Computed values

| Compound | Symmetry | System | observed | Method | Remark | Result |
|---|---|---|---|---|---|---|
| CdTe | - | - | band gap = 1.44 eV (β, 300 K) | PBE0 | - | computed electronic band gap 2.25 eV |
| cubic LaIn3 | #221 | - | electron–phonon coupling constant = 0.44 (by McMillan's formula, from Tc and heat capacity) | r2SCAN | - | e-ph coupling constant 0.595; electronic mean free path ℓ at 300 K 7.705 nm |
| hexagonal TiMoN2 | #187 | cell parameters taken from HfMoN2 | - | r2SCAN | doubtful | phonon resistivity ρph perpendicular to c at T = 300 K 194.5 μΩ cm; phonon resistivity ρph parallel to c at T = 300 K 266.7 μΩ cm; e-ph coupling constant 2.076; electronic mean free path ℓ at 300 K 0.780 nm |
| trigonal AgCuSn3 | #156 | - | - | SevenNet-l3i5 (machine-learned potential) | - | Voigt–Reuss–Hill shear modulus 7.78 GPa; E_VRH 22.32 GPa; elastic stiffness c11 70.90 GPa; elastic stiffness c12 55.22 GPa; elastic stiffness c13 49.61 GPa; elastic stiffness c33 61.50 GPa |
| rhombohedral VZrC2 | #166 | - | - | PBE | - | mean density of states in a window of roughly ±0.2 eV centred on EF 0.458 states/eV per atom; mean carrier speed at the Fermi energy 3.916 10⁵ m/s |
| cubic BN | #216 | at 6 GPa | - | PBE+D3 | - | electron effective mass m* 0.38 m_e |
| Ti2CN | P4/mmm | on the lattice of Zr2CN | - | PBEsol | - | basal-plane ρλ 10.93 10⁻¹⁶ Ω m²; c-axis resistivity–mean free path product 10.33 10⁻¹⁶ Ω m² |
| cubic Rb2PdF6 | #225 | - | - | HSE06 | - | computed electronic band gap 4.53 eV |